DFT results

PET-MAD-S 1.6 (machine-learned potential) predicts that orthorhombic TiNiSi has a cell volume per atom of 13.0 Å3/atom. When it is measured, the volume is 13.19 Å³/atom (diffraction).
SCAN predicts that InGaS2 in P4/mmm, no. 123 has a N(E) within ~0.2 eV of EF of 0.334 states/eV per atom.
r2SCAN meta-GGA predicts that TiPdSi2 in Pmc21, no. 26 has a N(E) within ~0.4 eV of EF of 0.494 states/eV per atom.
DFT-LDA predicts that BaCaSn2O6 in P4/mmm, no. 123 (remark: doubtful) has a harmonic average of the effective mass of holes over crystal directions of 1.013 m0.
PBE+U gives Mn3FeNi3O8 in C2/m, no. 12 a largest single-site spin moment (m_max) of 4.550 μ_B.
DFT (PBEsol) gives MnTe in R-3m, no. 166 a largest single-site spin moment (m_max) of 3.998 μ_B. In the lab, MnTe (P63/mmc) shows an ordered moment of 4.35 μB (single crystal, for Mn, single-crystal neutron diffraction at 90 K).
PET-MAD-S 1.6 (machine-learned potential) predicts that ScYOsMg in F-43m has a bulk elastic modulus of 88 GPa.
DFT (PBE) predicts that TiTaW2Co12 in Amm2, no. 38 (remark: doubtful: it includes the strain energy of another functional's geometry) has a ΔHf of -0.15 eV/atom.
DFT (PBEsol) predicts that γ-Si3N4 in Fd-3m, no. 227 (external pressure of 3 GPa) has a static dielectric constant ε0 of 12.3. As measured, Si3N4 (phase not stated) at ambient pressure has a static permittivity of 7 (microwave).
PET-MAD-S 1.6 (machine-learned potential) predicts that Sc3AlN4 in R-3m has a ΔHf of -2.00 eV/atom.
DFT (PBE) gives Ge3N4 in I-43d, no. 220 ((110)-plane biaxial strain: -2.25%) a conduction-band effective mass of 0.21 m0.
LDA+U predicts that Na2FeO3 in Cmc21, no. 36 ((001)-plane biaxial strain: -0.5%) has a net magnetic moment μ of 0.00 Bohr magnetons per atom.
r2SCAN meta-GGA gives Ba3Hf3Al2C2 in P-4m2, no. 115 a N(E) within ~0.2 eV of EF of 0.468 states/eV per atom.
DFT-LDA predicts that ZrHfCl6 in P-31m, no. 162 (remark: doubtful) has a N(E) within ~0.2 eV of EF of 0.349 states/eV per atom.
r2SCAN meta-GGA gives FeCrSiGe in P21, no. 4 (remark: doubtful: it includes the strain energy of another functional's geometry) a ΔHf of -0.02 eV/atom.
DFT (PBEsol) gives Sc3InAlN5 in R3m, no. 160 ((0001)-plane biaxial strain: +2%) a cell volume per atom of 11.2 Å3/atom.
r2SCAN meta-GGA predicts that zinc-blende CuCl in F-43m (remark: doubtful: it includes the strain energy of another functional's geometry) has an E − EWZ of -0.66 meV per atom.
HSE06@PBE predicts that AlGa3O6 in R3, no. 146 ((0001)-plane biaxial strain: +1%) has a calculated VBM–CBM gap of 4.51 eV. In the lab, Al0.5Ga1.5O3 (alloy, monoclinic beta, C2/m) shows a band gap of 5.15 eV (film, XPS energy loss onset).
PBE0 predicts that AlVO4 in I-4m2 (+1% biaxial strain in the (100) plane, other dimensions held) has a calculated smallest valence-to-conduction band gap at the same k-point of 2.503 eV.
PBE+D4 gives alpha-CuInSe2 (uniaxial strain ε = +0.8% along [110]) a strain energy per atom of 0.288 meV per atom and an applied uniaxial stress (σ > 0 for tension) of 0.424 GPa.
DFT-LDA gives SnCSi6 in P-42m, no. 111 ((001)-plane biaxial strain: -0.5%) a calculated VBM–CBM gap of 0.00 eV.
HSE06 hybrid DFT gives SnClF in P63/mmc a calculated VBM–CBM gap of 2.74 eV.
PET-OMAD-S (machine-learned potential) predicts that CsPbI2Br perovskite in P4/mmm, no. 123 has a cell volume per atom of 45.9 Å3/atom. In the lab, CsPbI2Br (P21/m) shows a volume of 48.16 Å³/atom (295 K, diffraction).
DFT (PBE) predicts that PbSiC2 in P3m1, no. 156 ((10-10)-plane biaxial strain: -1%) has a lattice constant c of 5.653 Å, a D_calc of 7.620 g/cc, a mean nearest-neighbour (NN) spacing of 1.975 Å, a shortest Pb–neighbor distance in the first coordination shell of 2.185 Å, a first-shell Pb bond distance (max.) of 2.302 Å and a strain perpendicular to the (10-10) plane of 0.461 %.